Calculated properties

| Compound | Symmetry | System | Method | Remark | Result | observed |
|---|---|---|---|---|---|---|
| orthorhombic intermetallic Mg2MnHf3Ir6 | Immm | - | HSEsol | - | mean atomic volume 15.6 Å³/atom | - |
| tetragonal tin silicide SnSi7 | I-42m | - | DFT-r2SCAN | - | theoretical smallest valence-to-conduction band gap at the same k-point 0.824 eV | - |
| rhombohedral indium zinc gallium selenide InZn3GaSe6 | R3m | - | r2SCAN+D3(BJ) | - | mean atomic volume 23.6 Å³/atom | - |
| trigonal Zn2BeSe2Te | P3m1 | - | DFT-r2SCAN | - | formation energy per atom -0.73 eV atom⁻¹ | - |
| cubic intermetallic Co7Al | Fm-3m | -0.75% uniaxial strain along [001] | DFT-r2SCAN | - | average DOS within approximately ±0.2 eV of the Fermi level 0.666 states/eV per atom; near-EF spin polarization -63.27 %; maximum site-projected spin moment 1.915 Bohr magnetons; strain energy per atom 0.071 meV per atom; uniaxial normal stress (compression negative) -0.356 GPa | - |
| trigonal SnSi5C6 | P31m | - | mBEEF | - | formation energy per atom -0.12 eV atom⁻¹ | - |
| YScTa | I4mm | - | SevenNet-l3i5 (machine-learned potential) | - | GH 11.01 GPa; VRH Young's modulus 31.77 GPa; single-crystal elastic constant C11 107.5 GPa; single-crystal elastic constant C12 75.55 GPa; single-crystal elastic constant C13 85.55 GPa; single-crystal elastic constant C33 125.7 GPa | - |
| wurtzite GaP | P63mc | at 0.5 GPa | DFT-r2SCAN | without LO-TO splitting | maximum zone-center phonon frequency (no LO-TO splitting) 378 cm^-1 | GaP (zinc blende, F-43m) at ambient pressure: highest zone-centre phonon = 367 cm⁻¹ (Raman spectroscopy) |
| hexagonal niobium tantalum ruthenium carbide NbTaRuC | P-6m2 | - | r2SCAN+SOC | - | average DOS within approximately ±0.2 eV of the Fermi level 0.569 states/eV per atom | - |
| orthorhombic HfCdAg2Se2Te2 | Fmm2 | - | DFT-r2SCAN | without LO-TO splitting | maximum zone-center phonon frequency (no LO-TO splitting) 224 cm^-1 | - |
| tetragonal rubidium potassium lead antimonide RbKPb2Sb2 | P4mm | - | DFT-PBEsol | - | mean atomic volume 38.9 Å³/atom | - |
| triclinic CuGeF6 | P-1 | - | r2SCAN+rVV10 | doubtful: it includes the strain energy of another functional's geometry | formation energy per atom -2.36 eV atom⁻¹ | - |
| trigonal intermetallic ZrSc2Al9 | P-3m1 | - | HSEsol | - | average DOS within approximately ±0.4 eV of the Fermi level 0.271 states/eV per atom | - |
| cubic Li3PTe4 | P-43m | - | MVS | - | theoretical smallest valence-to-conduction band gap at the same k-point 1.588 eV | - |
| Be3Cd2Zn2Se7 | R3m | - | PET-OMAD-S (machine-learned potential) | - | B0 62 GPa | - |
| hexagonal titanium iridium germanide TiIrGe | P-6m2 | - | HISS+SOC | - | average DOS within approximately ±0.2 eV of the Fermi level 0.486 states/eV per atom; Fermi-surface average of vF 5.600 10⁵ m/s | - |